Calculated properties

formula	symmetry	case	functional	remark	result	experimental value
Hf5Hg3B	P6_3/mcm	-	the learned potential PET-MAD, at its own relaxed structure and not DFT's	-	volume in a learned potential, at its own relaxed structure 19.49 Å³ per atom; formation energy in a learned potential, at its own relaxed structures -0.279 eV per atom; energy above rivals in a learned potential, at its own relaxed structures 24 meV per atom	-
TiTaP	P-62m	-	r2SCAN meta-GGA	-	volume 15 Å³/atom	-
LiAgIn2Te4	I-4	-	r2SCAN with spin-orbit coupling	-	spin splitting at the conduction edge in r2SCAN 0.000 meV; Rashba coefficient of the conduction edge in r2SCAN 0.05 eV Å; valley splitting of the valence edge in r2SCAN 0.000 meV	-
kieserite-type ZnSeO4·H2O	-	-	r2SCAN+rVV10	-	density 3.99 g/cm³; energy above competing phases -16 meV/atom; cohesive energy 3.69 eV/atom	-
NaNbO3	Fd-3m	-	r2SCAN meta-GGA	-	density 3.86 g/cm³; energy above competing phases 118 meV/atom; cohesive energy 5.83 eV/atom	NaNbO3 (lueshite, Pbcm): density = 4.44 g/cm³
IrSeCl	P6_3mc	-	r2SCAN+rVV10	-	volume 21 Å³/atom	-
TlAgCdSe2	P21/c	-	r2SCAN+rVV10	-	volume 26 Å³/atom	-
NaCo(CO3)2	R-3	spin-restricted	r2SCAN meta-GGA	-	volume 10 Å³/atom	-
Eu2MoO4S2	I-42m	-	DFT (PBEsol)	-	energy to lift an f electron into the empty bands, in the Hubbard-I limit 8.1 eV	-
MoFeAl4	F222	-	r2SCAN meta-GGA	-	density 4.99 g/cm³; energy above competing phases 119 meV/atom; cohesive energy 4.31 eV/atom; states at Fermi level 0.29 per eV per atom	-
MnZnSi2As4	Pmc2_1	-	r2SCAN meta-GGA	-	formation energy -0.2 eV/atom	-
KYbF3	Pnma	-	DFT (PBE)	-	largest atomic moment 0.10 μB; magnetisation 0.01 T; size of the spin polarisation at Fermi level 86 %; lead of parallel spins over the best other order 2 meV per magnetic atom	-
TlCo2RuO6	P312	-	r2SCAN meta-GGA	-	density 6.11 g/cm³; cohesive energy 4.64 eV/atom	-
Ba18Dy7Ga5O36	Amm2	-	HSE06 hybrid DFT	4f moments left out	net magnetic moment 0.0 μB/atom	-
NaLi(HSO4)2	P1	-	r2SCAN+rVV10	-	net magnetic moment 0.0 μB/atom	-
CrVI2Br2	C2/c	-	r2SCAN+U+rVV10	-	formation energy -0.8 eV/atom	-
Sb4Te2Se	R-3m	-	DFT (PBE)	-	density 6.10 g/cm³; energy above competing phases 5 meV/atom; cohesive energy 2.73 eV/atom; states at Fermi level 0.025 per eV per atom	-
Fe2Sc2F13	P-4	-	r2SCAN meta-GGA	-	density 3.09 g/cm³; energy above competing phases 90 meV/atom; cohesive energy 4.87 eV/atom	-
cubic LaMn7O12	-	transition: Curie	r2SCAN meta-GGA	-	energy of disordered spins above the order 84 meV per spin; share of their size that disordered spins keep 97 %; change of pressure as the spins disorder -2.0 GPa	-
Ba2BC2N2(CN)	Cm	-	r2SCAN meta-GGA	-	density 3.59 g/cm³; cohesive energy 5.74 eV/atom	-
RbSnF3	R3m	-	HSE06+D3	-	volume 21 Å³/atom	RbSnF3 (P21/c): volume = 20.64 Å³/atom (296 K, diffraction)
PbSc2Se4	Cmcm	-	r2SCAN+rVV10	-	bulk modulus 63 GPa	-
La2O2Te	I4/mmm	-	HSE06 hybrid DFT	-	calculated band gap 2.8 eV	-
Ba2Co3O7	P-42_1m	-	r2SCAN+U	-	volume 16 Å³/atom	-